In the lab, unstrained PbSnO3 (Fd-3m) shows a band gap of 2.8 eV (powder, UV-vis diffuse reflectance). We ran r²SCANh on PbSnO3 (I4/m, no. 87) ((001) plane strained biaxially by -3%) and found that its computed band gap is 2.56 eV.
We ran DFT-PBEsol on SnSi5Ge6 (Cm) (+0.5% uniaxial strain along [010]) (remark: doubtful: the gap is so narrow that the bands may be inverted) and found that its mean electron mass is 0.28 electron masses.
When Ti2NbN3 (C2/m, no. 12) (C2/m atomic arrangement with 50% mixed pairs) is calculated with DFT-PBE, the volume is 10.0 Å³ per atom.
When In2GaAl2N5 (Cm, no. 8) is calculated with mBJ, the mean electron mass is 0.23 electron masses.
We ran DFT-PBE on HfSnS4 (P21/c, no. 14) and found that its energy relative to the R-3m structure is -164.5 meV/atom.
We ran optB88-vdW on NbTi3C2Si2 (Pmm2, no. 25) ((010) plane strained biaxially by +1%) and found that its volume is 14.3 Å³ per atom.
When Fe2PtNi (Cmmm) (-3% uniaxial strain along [001], other dimensions held) is calculated with DFT-PBE, the density of states within about 0.2 eV of the Fermi level is 0.626 states/eV per atom, the mean Fermi velocity is 4.299 10⁵ m/s, the spin polarisation near the Fermi level is -40.40 %, the largest spin moment on one atom is 2.705 μB, the energy relative to the unstrained cell is 15.62 meV/atom and the uniaxial stress, positive in tension is -13.52 GPa.
We ran DFT-PBE on a sheet of TiSeTe (remark: doubtful: differences from other cells or methods may come from unequal k-meshes, smearings or other settings) and found that its mean in-plane Young's modulus of the sheet is 47.92 N/m.